Simulation summary

BaMnF4 (Cmc21); vdW-DF-cx; E_f -3.17 eV per atom
europium magnesium antimonide (EuMg2Sb2) (P-3m1, #164); r2SCAN+rVV10, corrected for spin-orbit coupling; E_f -0.91 eV per atom
Li2SO4·H2O (P2_1, #4); MS2; E_f -1.66 eV per atom; vs experiment: formation enthalpy -414.2 kcal/mol for Li2SO4(H2O) (298 K)
gold chloride (AuCl3) (P2_1/c, #14); BLYP (remark: it relaxed far from the starting structure); E_f -0.35 eV per atom; vs experiment: formation enthalpy -118.4 kJ/mol (298 K)
Heusler Co2TiAl; r2SCAN+D4; E_f -0.61 eV per atom; vs experiment: formation enthalpy -220 kJ/mol (powder, 298 K, high-temperature direct synthesis calorimetry)
intermetallic CaBi2 (Cmcm, #63); HSEsol; E_f -0.62 eV per atom
brucite (Mg(OH)2); r2SCAN+rVV10; E_f -1.91 eV per atom; vs experiment: formation enthalpy -924.66 kJ/mol, or -1.9167 eV/atom (298 K)
RbY(TeO3)2 (Pnma, #62); r2SCAN, corrected for spin-orbit coupling; E_f -2.03 eV per atom
beta-NbPt3; PET-OMATPES (a learned potential that was trained on r2SCAN), at its own relaxed structure and not DFT's; E_f -0.69 eV per atom
rock salt EuTe (Fm-3m, #225); PBE; E_f -1.69 eV per atom; vs experiment: formation enthalpy -389.9 kJ/mol
intermetallic HfAu3 (Pmmn, #59); r2SCAN+rVV10, corrected for spin-orbit coupling; E_f -0.54 eV per atom
pyrite-type RhSe2 (Pa-3, #205); OFR2; E_f -0.46 eV per atom